{"formula": "In₃KI₄", "sg": "Cmmm, #65", "xc": "DFT-LDA", "calculated smallest direct gap [eV]": 0.833}
{"formula": "face-centered cubic tungsten", "xc": "rSCAN", "density of states within about 0.2 eV of the Fermi level [states/eV per atom]": 1.251, "mean Fermi velocity [10⁵ m/s]": 4.992}
{"formula": "Zr2Ti2Hg", "sg": "Cmmm", "xc": "DFT (PBEsol)", "bulk modulus [GPa]": 108}
{"formula": "BaGeF", "sg": "R3̄m, #166", "xc": "PET-MAD-S 1.6 (machine-learned potential)", "shear modulus (Hill average) [GPa]": 32.24, "Young's modulus (Hill average) [GPa]": 80.21, "Poisson's ratio (Hill average)": 0.244, "longitudinal speed of sound in a polycrystal [km/s]": 4.228, "transverse speed of sound in a polycrystal [km/s]": 2.461, "elastic Debye temperature [K]": 282.6}
{"formula": "GaInS₃", "sg": "Cmc2₁, #36", "case": "(010)-plane biaxial strain: +2.4%", "xc": "rev-vdW-DF2", "energy relative to the unstrained cell [meV/atom]": 9.272, "mean in-plane stress, positive in tension [GPa]": 2.767}
{"formula": "ReUB₃", "sg": "P6₃/mmc, #194", "case": "(0001)-plane biaxial strain: +2.4%", "xc": "r2SCAN meta-GGA", "lowest optical phonon at the zone centre (negative if imaginary) [cm⁻¹]": 121.4}
{"formula": "Cd₂MgCl₆", "sg": "C2/m, #12", "xc": "HSE06 hybrid DFT", "mean electron effective mass [electron masses]": 0.41}
{"formula": "KNiRhCl6", "sg": "P312", "xc": "PBEsol+DMFT", "largest lasting moment of a d shell in the paramagnet [μB]": 1.861, "largest instantaneous moment of a d shell [μB]": 1.900}
{"formula": "CdPt₂Mn", "sg": "P4/mmm, #123", "xc": "PET-OMat-S (machine-learned potential)", "volume [Å³ per atom]": 16.2}
{"formula": "AgC₅N₆H₃", "sg": "P2₁/c, #14", "case": "uniaxial strain ∥ [001]: -1.2%", "xc": "DFT (PBEsol)", "volume [Å³ per atom]": 10.8, "expt.": "unstrained AgC5N6H3 (P21/c): volume 10.72 Å³/atom (273 K, diffraction)"}
{"formula": "TaF₃Br", "sg": "C2/m, #12", "xc": "HSE06+D3(BJ)", "volume [Å³ per atom]": 19.2}
{"formula": "pyrite-type tin dioxide", "case": "applied [110]–[001] shear of +1.12%", "xc": "HSE06 hybrid DFT", "calculated band gap [eV]": 2.64, "expt.": "unstrained SnO2 (phase not stated): band gap 3.6 eV (bulk, approximate)"}
{"formula": "Fe3B", "sg": "I-42m", "case": "-2.4% biaxial strain in the (100) plane", "xc": "PBEsol+DMFT", "largest lasting moment of a d shell in the paramagnet [μB]": 0.930, "largest instantaneous moment of a d shell [μB]": 1.965, "mass enhancement of the quasiparticles": 2.072}
{"formula": "CuCo₂Ta", "sg": "Fm3̄m, #225", "xc": "optB86b-vdW", "density of states within about 0.2 eV of the Fermi level [states/eV per atom]": 0.356, "mean Fermi velocity [10⁵ m/s]": 3.661}
{"formula": "Bi₄Sb₂Te₉", "sg": "Cm, #8", "xc": "PET-OMat-S+D3(BJ) (machine-learned potential)", "shear modulus (Hill average) [GPa]": 17.12, "Young's modulus (Hill average) [GPa]": 44.41, "Poisson's ratio (Hill average)": 0.297}
{"formula": "Pt₅Mo₃", "sg": "Cmmm, #65", "xc": "MEAM (force field)", "remark": "doubtful: it relaxed to a cell whose proportions differ from the given one's by over 8%", "lowest optical phonon at the zone centre (negative if imaginary) [cm⁻¹]": 80.79}